Benchmark for TbMnSi (Pnma)

Volume. Experiment gives 18.98 Å³/atom (diffraction). Calculations give 19.23 Å³/atom with DFT (r2SCAN) and 18.6 Å³/atom with DFT (PBE).